Simulation summary

β′-MoO3 (P21/c), Ag substituting for Mo (site 1 of 2), 1 in 8 by DFT-r2SCAN => calculated widest DOS gap near the Fermi level EF 0.604 eV, calculated energy gap between occupied and unoccupied states 0.604 eV; vs expt.: undoped MoO3 (orthorhombic alpha-MoO3, Pnma): band gap 3.2 eV
Y3AlO6 (Cmc21), Cd substituting for Al, 1 in 4 by DFT-HSE06 => calculated widest DOS gap near the Fermi level EF 3.240 eV, calculated energy gap between occupied and unoccupied states 2.084 eV, M_tot per cell 1 Bohr magnetons, max. atomic spin moment ms 0.549 Bohr magnetons
Mg6SnO8 (Fm-3m), Ag substituting for Mg, 1 in 24 by DD-RSH-CAM (remark: doubtful) => calculated widest DOS gap near the Fermi level EF 4.441 eV
hexagonal CdTe, point defect Ge_Te, 12.5% Ge substitution by r2SCAN+rVV10 => calculated widest DOS gap near the Fermi level EF 0.806 eV, calculated energy gap between occupied and unoccupied states 0.000 eV; vs expt.: CdTe (P63mc): band gap 1.47 eV (film, UV-Vis absorption)
trigonal ordered Rb1.5Na0.5WO4 (P-3m1, #164), point defect Cl_O (2-fold site), sublattice concentration 1/24 by r2SCAN+rVV10 => calculated widest DOS gap near the Fermi level EF 2.885 eV, calculated energy gap between occupied and unoccupied states 1.637 eV
SrBeF4 (P21/c), Al substituting for Be, 1 in 8 by DFT-HSE06 => calculated widest DOS gap near the Fermi level EF 6.351 eV, calculated energy gap between occupied and unoccupied states 2.488 eV, M_tot per cell 1 Bohr magnetons, max. atomic spin moment ms 0.089 Bohr magnetons
SnAl2O4 (Ama2), neutral Sn vacancy, 42-atom cell by DD-PBE0 (remark: doubtful) => calculated widest DOS gap near the Fermi level EF 2.994 eV
Sr3Fe3Si2NbO14 (P321) by GW (G0W0@r2SCAN) (remark: not the ground state) => calculated widest DOS gap near the Fermi level EF 4.218 eV, calculated energy gap between occupied and unoccupied states 4.218 eV
BaCuP2O7 (P-1) by DFT-HSE06 => calculated widest DOS gap near the Fermi level EF 3.952 eV, calculated energy gap between occupied and unoccupied states 3.952 eV, max. atomic spin moment ms 0.800 Bohr magnetons
hexagonal MgGd3AlS7 (P63, #173), point defect Mg_Gd×, 24 atoms/cell by DFT-r2SCAN => calculated widest DOS gap near the Fermi level EF 2.327 eV, calculated energy gap between occupied and unoccupied states 0.000 eV
monoclinic LiGaAs2O7 (C2, #5), point defect Ga_i×, 33 atoms/cell by r2SCAN+D4 => calculated widest DOS gap near the Fermi level EF 2.162 eV, calculated energy gap between occupied and unoccupied states 0.000 eV
Ge4SeTe3 (Cm), Br substituting for Se, 1 in 4 by DFT-HSE06 => calculated widest DOS gap near the Fermi level EF 0.683 eV, calculated energy gap between occupied and unoccupied states 0.000 eV
alpha-TeO2 (P41212), Mo substituting for Te, 12.5% Mo by DSH => calculated widest DOS gap near the Fermi level EF 2.921 eV, calculated energy gap between occupied and unoccupied states 2.921 eV, M_tot per cell 2 Bohr magnetons; vs expt.: undoped TeO2 (P41212): band gap 3.58 eV (powder, 295 K, diffuse reflectance)
orthorhombic SrY2O4 (Cmcm, #63), point defect Na_Sr, 16.7% Na substitution by DFT-PBEsol => calculated widest DOS gap near the Fermi level EF 3.143 eV, calculated energy gap between occupied and unoccupied states 0.000 eV; vs expt.: undoped SrY2O4 (Pnma): band gap 6.1 eV (vacuum-ultraviolet reflectance)
Ga2AsSb (Pmn21), Ge substituting for Ga (site 3 of 4), 1 in 16 by DFT-HSE06 => calculated widest DOS gap near the Fermi level EF 0.226 eV, calculated energy gap between occupied and unoccupied states 0.000 eV; vs expt.: undoped GaAs0.5Sb0.5 (alloy, F-43m): band gap 0.81 eV
KCuHfS3 (Cmcm), Nb substituting for Hf, 1 in 6 by RS-DDH => calculated widest DOS gap near the Fermi level EF 1.345 eV, calculated energy gap between occupied and unoccupied states 1.345 eV, M_tot per cell 1 Bohr magnetons, max. atomic spin moment ms 0.681 Bohr magnetons; vs expt.: undoped KCuHfS3 (Cmcm): band gap 1.7 eV (powder, diffuse reflectance)